| Compound | Symmetry | System | Method | Remark | Result | experiment |
|---|---|---|---|---|---|---|
| ordered Ta0.5Nb0.5N | Pmma | neutral N vacancy (next to 2 Nb and 4 Ta), 32-atom supercell | PBE | - | average displacement of first-nearest-neighbor atoms away from the defect site -0.010 angstrom; maximum atomic displacement in the host lattice 0.045 angstrom | - |
| tungsten sulfoselenide (WSeS) | C2/m | - | HSE06@PBE | - | computed Eg 1.44 eV | WSeS (P3m1): optical gap 1.89 eV (film, 1 layer, 4 K, reflectance contrast and photoluminescence) |
| Mo1 N2 Ti1 | P-6m2 | (11-20) surface, 4.3 Å thick | PET-OMAD-S (machine-learned potential) | - | surface energy γ 2.79 J m⁻² | - |
| Mg1 Te3 Zn2 | Cm | - | r2SCAN | - | unit-cell parameter a 16.36 angstrom; lattice constant b 4.393 angstrom; lattice constant c 10.52 angstrom | - |
| C1 N1 Ti2 | P4/mmm | substitutional B on the C site, 1 of 8 replaced | PBEsol | - | substitution energy E_sub 0.86 eV | - |
| GaTeCl | - | sheet | r2SCAN | - | E_vac − E_VBM 6.88 eV | - |
| Ag1 F2 Li1 | R-3m | - | revPBE+D3(BJ) | doubtful: it includes the strain energy of another functional's geometry | formation energy from the elements -1.94 eV atom⁻¹ | - |
| Co2 Mn1 P2 W1 | Pmn2_1 | - | PBEsol | - | density of states N(E) averaged over approximately EF ± 0.4 eV 0.747 states/eV per atom; spin polarisation of the electronic states near the Fermi level 2.57 %; highest spin moment of any atom 2.727 Bohr magnetons | - |
| ordered SrHf0.5Zr0.5O3 | Pmna | neutral antisite Hf on the Zr sublattice, 40-atom supercell | PBEsol | - | average displacement of first-nearest-neighbor atoms away from the defect site -0.010 angstrom; maximum atomic displacement in the host lattice 0.016 angstrom | - |
| Co1 Mo2 Si8 W1 | Immm | - | MACE-MPA-0 (machine-learned potential) | - | bulk modulus B0 226 GPa | - |
| FeAlO2Cl2 | Pmm2 | sheet, 1 layer | rev-vdW-DF2 | not the ground state; doubtful | vacuum work function 6.57 eV | - |
| fluorite-type strontium chloride | Fm-3m | substitutional Hg on the Sr site, 1 of 16 replaced | PBE | doubtful: it includes the strain energy of another functional's geometry | substitution energy E_sub 6.32 eV | - |
| Sr2BiNbO6 | I4/m | - | TPSS | doubtful: it includes the strain energy of another functional's geometry | formation energy from the elements -2.50 eV atom⁻¹ | - |
| O4 Ti1 V1 | P-42_1m | - | r²SCAN+D3(BJ)-ATM | - | density of states N(E) averaged over approximately EF ± 0.4 eV 0.351 states/eV per atom; spin polarisation of the electronic states near the Fermi level 99.51 %; highest spin moment of any atom 0.805 Bohr magnetons | - |
| rutile tungsten dioxide | - | (100) surface, 5.0 Å thick | PBE | - | density of states N(E) averaged over approximately EF ± 0.2 eV 0.543 states/eV per atom | - |
| ordered Sn0.5Ge0.3Si0.2 | R3m | - | PET-OMat-S (machine-learned potential) | - | Voigt–Reuss–Hill shear modulus 25.90 GPa; Hill Young's modulus EH 65.41 GPa; C11 81.96 GPa; C12 28.59 GPa; C13 24.70 GPa; C33 94.31 GPa | - |
| Hg2 Mg1 S2 Se1 | P3m1 | - | PBEsol | - | formation energy from the elements -0.56 eV atom⁻¹ | - |
| lutetium niobate (LuNbO4) | P2_1 | (001) surface, 16.0 Å thick | PBEsol | - | electron affinity (EA) 0.99 eV | - |
| ordered Na0.5Li0.5NbO3 | R3 | - | PBE | - | formation energy from the elements -2.57 eV atom⁻¹ | - |
| ordered LaAl0.5Ga0.5O3 | R-3 | - | PBE | - | V/N 11.7 Å³ per atom | - |
| ordered Sn0.5Si0.25Ge0.25O2 | Immm | substitutional F on the O site (next to 1 Ge, 1 Si and 1 Sn), 1 of 16 replaced | LDA | - | computed maximum bandgap in the neighbourhood of the Fermi energy 0.964 eV; computed energy gap between occupied and unoccupied states 0.000 eV | - |
| Bi2 Lu1 Pt2 Sc1 | R3m | - | PBE | - | formation energy from the elements -0.94 eV atom⁻¹ | - |
| Ba1 Na3 P3 Sr2 | Amm2 | - | PBEsol | - | V/N 25.6 Å³ per atom | - |
| ordered Hg0.5Zn0.5Se0.5Te0.5 | R3m | (11-20) surface, 6.5 Å thick | LDA | doubtful: it includes the strain energy of another functional's geometry | surface energy γ 0.37 J m⁻² | - |